Crystal	Symmetry	System	measured	Method	Remark	Theoretical band gap [eV]
InGa₂AlO₆	R3	-	-	PBEsol	-	2.62
Si₂GeSn	Cm	-0.5% uniaxial strain along [100]	-	PBEsol	-	0.00
Ga₂BP₃	Imm2	-3% biaxial strain in the (001) plane	-	HSE06@PBE	-	1.19
WMoN₂	P3m1	-2.4% biaxial strain in the (0001) plane	-	LDA	-	0.00
alpha-Ga2O3	R-3c	+1% uniaxial strain along [0001]	unstrained Ga2O3 (α, corundum, R-3c): band gap 5.1 eV	HSE06@PBE	-	4.35
cubic Sc₂O₃	Ia3̄	-	band gap 6.0 eV (approximate)	r2SCAN	-	4.39
rocksalt InN	-	-	InN (phase not stated): band gap 0.7 eV (298 K, low doping, approximate)	revPBE	doubtful: so small a gap may close between the k-points	0.02
SrCeO₃	P3m1	-2% biaxial strain in the (0001) plane	-	PBEsol0	-	4.36
HfZrO₄	P4̄m2	+1% biaxial strain in the (001) plane	-	PBE	-	4.17
Mg₄ZrN₄	P4̄3m	-	-	HSEsol	-	3.65
Ge₃Si₅C₄	Pm	-0.8% biaxial strain in the (100) plane	-	PBE	-	0.00
zinc-blende CdS	F-43m	at 4 GPa	CdS (sphalerite, F-43m) at ambient pressure: band gap 2.4 eV	GW (G0W0@PBE)	-	2.08
InSn	P6₃/mmc	+1% biaxial strain in the (11-20) plane	unstrained InSn (phase not stated): band gap 0 eV (a metal, no gap)	LDA	-	0.00
Ga2SbAs	F-43m	-	GaAs0.5Sb0.5 (alloy, F-43m): band gap 0.81 eV	PBEsol	-	0.00
WTiO4	I-4m2	-	-	rSCAN	-	0.00
NaCrO2	R-3m	-	-	PBE	-	0.00
51R-SiC	-	+1.5% biaxial strain in the (0001) plane, other dimensions held	unstrained SiC (phase not stated): band gap 3.0 eV (indirect)	mBJ	-	2.89
kesterite-type MgCu₂SnS₄	-	-	MgCu2SnS4 (I-4): band gap 1.55 eV (film, optical absorption)	GLLB-SC	-	1.51
fluorite CdF₂	-	-2% biaxial strain in the (111) plane	unstrained CdF2 (cubic fluorite, Fm-3m): band gap 8.0 eV	PBE0@PBE	-	5.76
PdBr₂	C2/c	+1.2% shear strain between [001] and [010]	-	PBE0@PBE	-	2.45
Ti3SiO8	C2/m	-	-	HSE06	-	2.99
RbSb₂	C2/m	-	-	HSE06@PBE	-	0.79
CdZn₃SeTe₃	P3m1	at 4.5 GPa	-	HSE06@PBE	-	1.09
Mg₂CdZnS₄	P4mm	-	-	PBEsol	-	0.61